First-principles data

- GaAl2N2P (space group P21, monoclinic): DFT (LDA) calculated smallest valence-to-conduction band gap at the same k-point 2.701 eV
- Sc2BiSbSe2 (space group P4mm): DFT (LDA) DOS near E_F (about ±0.4 eV) 0.436 states/eV per atom, mixing energy relative to ScSbSe and ScBiSe in the P4/nmm structure 2.618 meV/atom
- Rb2LiBi (space group Cmcm), -1% biaxial strain in the (001) plane: DFT-HSE06 mean atomic volume 41.1 Å³ per atom
- ordered Cd0.25Zn0.75O (space group P-4m2, tetragonal), +1% uniaxial strain along [001], other dimensions held: DFT-HSE06 calculated smallest valence-to-conduction band gap at the same k-point 1.801 eV, strain energy per atom 0.655 meV/atom, axial stress under uniaxial loading (tensile positive) 1.614 GPa [measured: Cd0.25Zn0.75O (alloy, P63mc): band gap 2.46 eV (film, near-band-edge luminescence)]
- CuPt-ordered Ga2AsSb (space group R3m), -1.5% biaxial strain in the (0001) plane: DFT-PBEsol mean atomic volume 25.0 Å³ per atom
- Fe2As2O7 (space group C2/m, monoclinic): DFT-PBEsol polycrystalline longitudinal elastic wave velocity v_l 6.169 km/s, aggregate shear-wave velocity V_S 2.711 km/s, Debye temperature from elastic wave velocities 398.7 K
- SrMg2PtZn (space group I4mm, tetragonal): DFT-r2SCAN DOS near E_F (about ±0.2 eV) 0.448 states/eV per atom, ħω_p (directional average) 5.124 eV, basal-plane Drude plasma energy ħω_p 5.079 eV, ħω_p,c 5.214 eV, orientationally averaged ρλ figure of merit 14.45 10⁻¹⁶ Ω m², in-plane ρλ product 14.38 10⁻¹⁶ Ω m²
- antiperovskite Ti3InN, +1.5% uniaxial strain along [001]: DFT-r2SCAN (remark: without LO-TO splitting) top zone-centre optical mode 595 cm^-1